DFT results

Compound  Space group  Case  Method  Remark  V/N [Å³/atom]  lab value
trigonal Sn2S3Te  P3m1, #156  -1.5% [1-100] uniaxial strain  rev-vdW-DF2  -  25  -
rhombohedral BaNbP2  R-3m, #166  -  DFT-PBEsol  -  22  -
monoclinic BaCa4Te3Se2  Cm, #8  (010)-plane biaxial strain: +1.2%  DFT-r2SCAN  -  33  -
cubic VCo2Pb  Fm-3m, #225  -  DFT-HSE06  doubtful: the cell isn't fully relaxed  14  -
tetragonal Bi2O3  P-421c, #114  -  DFT-HSE06  -  18  volume = 16.88 Å³/atom (diffraction)
triclinic MnNi4Au  P-1, #2  -  DFT-PBEsol  not the ground state  12  -
cubic Co3Sb  Pm-3m, #221  -  WC  -  12  -
rhombohedral Ru3IrCo3  R3m, #160  -  MACE-MPA-0 (machine-learned potential)  -  13  -
MnCoNi6  Pmm2  -0.75% uniaxial strain along [001]  DFT-PBEsol  -  11  -
Sc2AsSb  R-3m  -0.75% biaxial strain in the (10-10) plane  DFT-PBEsol  -  22  -
CuAu2In2  P-3m1  -  DFT-r2SCAN  -  20  -
AgF2H  R-3m  -  DFT-r2SCAN  -  14  -
trigonal Sn3S3Se2Te  P3m1, #156  (0001)-plane biaxial strain: +1.6%  r2SCAN+D3(BJ)  -  26  -
Y3Te2S2  C2/m  -  OFR2  -  29  -
orthorhombic LaMg5Ga2  Immm, #71  -  WC  -  23  -
monoclinic Ag2CuPS4  C2, #5  -  MACE-MPA-0 (machine-learned potential)  -  20  -
tetragonal Al4SnGeTe2  I-4, #82  -1.2% [110] uniaxial strain  DFT-r2SCAN  -  28  -
monoclinic CdSn5Te6  C2/m, #12  (001)-plane biaxial strain: +2%  BLYP  -  36  -
tetragonal SrO2  I4/mmm, #139  -1% [100] uniaxial strain  r2SCAN+SOC  -  14  unstrained SrO2 (I4/mmm): volume = 13.76 Å³/atom (diffraction)
YSbO4  I41/amd  -  DFT-PBEsol  -  15  -
triclinic C12H10Cl2CdN2O4  P-1, #2  -  HSE06+D3(BJ)  -  11  -
NaAu3ZrTe4  P-42m  -  vdW-DF3-opt2  -  30  -
hexagonal Pd2Si  P-62m, #189  (10-10)-plane biaxial strain: -1%  PET-OMAD-S (machine-learned potential)  -  14  unstrained Pd2Si (P-62m): volume = 13.94 Å³/atom (diffraction)
orthorhombic PdSn  Pnma, #62  -1.6% [010] uniaxial strain  PET-MAD-S 1.6 (machine-learned potential)  -  20  unstrained PdSn (Pnma): volume = 18.74 Å³/atom (diffraction)